How well do first-principles methods describe half-Heusler ThPtSn?

Lattice constant a: calculated: DFT-r2SCAN 6.797 Å | measured: 6.736 Å